In the lab, SiO2 (P3221) shows a volume of 12.55 Å³/atom (diffraction).
Q: What does Tersoff (force field) give for α-quartz silica?
A: The V/N is 13.7 Å3/atom.

Task: estimate the DFT (PBEsol) result for Cd₈SeS₃Te₄ in No. 156.
Answer: V/N 29.8 Å3/atom

Experiment gives WNi4 (I4/m) a volume of 11.67 Å³/atom (diffraction).
Q: What does DFT (PBEsol) give for D1a WNi₄?
A: The V/N is 11.3 Å3/atom.

Experiment gives InS (Pnnm) a volume of 23.29 Å³/atom (diffraction).
Q: What does r²SCAN+D3(BJ) give for indium monosulfide in No. 194?
A: The V/N is 26.5 Å3/atom.

When Pb2MoO5 (C2/m) is measured, the volume is 16.98 Å³/atom (diffraction).
Task: estimate the DFT (r2SCAN) result for lanarkite-type dilead molybdate.
Answer: V/N 17.2 Å3/atom

Measurements on Ca2Mn3O8 (C2/m) find a volume of 11.53 Å³/atom (diffraction).
Q: What does DFT (PBE) give for Ca₂Mn₃O₈ in No. 12?
A: The V/N is 11.9 Å3/atom.

Q: What does DFT (PBE) give for Sc₂GaN₃ in No. 164?
A: The V/N is 10.9 Å3/atom.

In experiments on MnPt3 (Pm-3m), the volume is 14.83 Å³/atom (diffraction).
Q: What does DFT (PBEsol) give for L12 MnPt₃?
A: The V/N is 14.5 Å3/atom.

Q: What does MACE-MPA-0 (machine-learned potential) give for Sb₄PO₄Cl in No. 12?
A: The V/N is 19.0 Å3/atom.

Q: What does DFT (PBE) give for TaNbC₂ in No. 166?
A: The V/N is 11.2 Å3/atom.

Q: What does optB88-vdW give for Y₄Sb₂S₃ in No. 187?
A: The V/N is 27.6 Å3/atom.

Task: estimate the rigid-ion Morse (force field) result for SnGeO₄ in No. 14.
Answer: V/N 10.0 Å3/atom

Q: What does DFT (PBEsol) give for Al₂AsSb in No. 156?
A: The V/N is 25.9 Å3/atom.

Q: What does DFT (r2SCAN) give for Pt6SiGe2 in P-6?
A: The V/N is 15.2 Å3/atom.

Task: estimate the SevenNet-0 (machine-learned potential) result for Mn₃CoB₄ in No. 6.
Answer: V/N 8.1 Å3/atom

Experimentally, PdSn4 (Ccce) has a volume of 23.55 Å³/atom (diffraction).
Task: estimate the DFT (PBEsol) result for PdSn₄ in No. 68.
Answer: V/N 23.6 Å3/atom